Computed values

Q: What does PBEsol give for a (11-20)-oriented GaScY$_{2}$N$_{4}$ surface (R3m, #160) (6.6 Å thick film)?
A: The E$_{vac}$ − E$_{CBM}$ is 2.06 eV.

Q: What does HSE06@PBE give for a (11-20)-oriented Tl$_{3}$AsSe$_{3}$ surface (R3m, #160) (4.9 Å thick film)?
A: The ionization energy is 4.96 eV.

Q: What does PET-OMat-S (machine-learned potential) give for CdPbTe$_{2}$ (R-3m, #166) (remark: without LO-TO splitting)?
A: The top zone-centre optical mode is 107 cm-1.

Q: What does SevenNet-l3i5 (machine-learned potential) give for the (001) surface of CoFe (Imma) (4.0 Å film)?
A: The surface energy is 1.92 J/m2.

Task: estimate the PBEsol result for monoclinic Ga$_{2}$Se$_{3}$.
Answer: a 6.663 Å, unit cell dimension b 11.66 Å and c lattice constant 6.654 Å
In experiments on it, a = 6.661, b = 11.652, c = 6.649 Å (X-ray powder diffraction, on the paper's own axes).

Q: What does r2SCAN+D3(BJ) give for a neutral Se-on-S antisite (site 2 of 4) in Mo3S4SeTe (Cm) (27-atom cell, from the pure elements)?
A: The formation enthalpy is 0.46 eV.

Task: estimate the PBE result for Co2AgCu4 (C2/m).
Answer: V/N 12.6 Å³ per atom

Q: What does HSE06 give for a substitutional Ca impurity at the Sr site ($\mathrm{Ca_{Sr}}$) in NiSr$_{2}$TeO$_{6}$ (I4/m, #87) (1 of 10 replaced) (remark: not the ground state)?
A: The calculated maximum gap around the Fermi energy is 3.709 eV, the calculated HOMO-LUMO energy gap ΔE$_{HL}$ is 3.709 eV, the net magnetic moment of the simulation cell (spin only) is 10 Bohr magnetons and the highest spin magnetic moment among all atomic sites is 1.730 Bohr magnetons.
In experiments on undoped NiSr2TeO6 (C2/m), the band gap is 3.97 eV (powder, diffuse reflectance).

Q: What does HSE06@PBE give for a two-dimensional crystal of Ge$_{2}$SSe (Pmc2$_{1}$, #26) (2-layer slab)?
A: The calculated bandgap energy is 1.71 eV.
When bulk Ge2SSe (alloy, Pnma) is measured, the band gap is 1.38 eV (polarised absorption and photoreflectance).

Q: What does SevenNet-l3i5 (machine-learned potential) give for the (110) surface of Sc3In2N5 (I4/mmm) (4.5 Å film)?
A: The surface energy is 0.81 J/m2.

Q: What does PBE+D3(BJ) give for GaSb-I (remark: doubtful: it includes the strain energy of another functional's geometry)?
A: The formation energy per atom is -0.10 eV/atom.
When it is measured, the formation enthalpy is -41.9 kJ/mol.

Task: estimate the r2SCAN+D3(BJ)-ATM result for SnHfS$_{4}$ (P2/m, #10).
Answer: V/N 23.1 Å³ per atom

Q: What does LDA give for TiHfSe$_{2}$Te$_{2}$ (P3m1, #156) (remark: doubtful)?
A: The density of states within about 0.4 eV of the Fermi energy is 0.327 states/eV per atom.

Q: What does r²SCAN give for a (010)-oriented monoclinic ZrO$_{2}$ surface (13.1 Å thick film)?
A: The calculated direct band gap is 2.475 eV.
Experimentally, bulk ZrO2 (monoclinic, P21/c) has a smallest direct gap of 5.3 eV (electron energy loss spectroscopy).

Q: What does PW91 give for a (001)-oriented face-centered cubic Pd surface (13.6 Å thick film)?
A: The density of states within about 0.2 eV of the Fermi energy is 2.131 states/eV per atom.

Task: estimate the LDA result for a (110)-oriented chalcopyrite AlCuS$_{2}$ surface (5.6 Å thick film) (remark: doubtful: it includes the strain energy of another functional's geometry).
Answer: surface energy 0.70 J/m2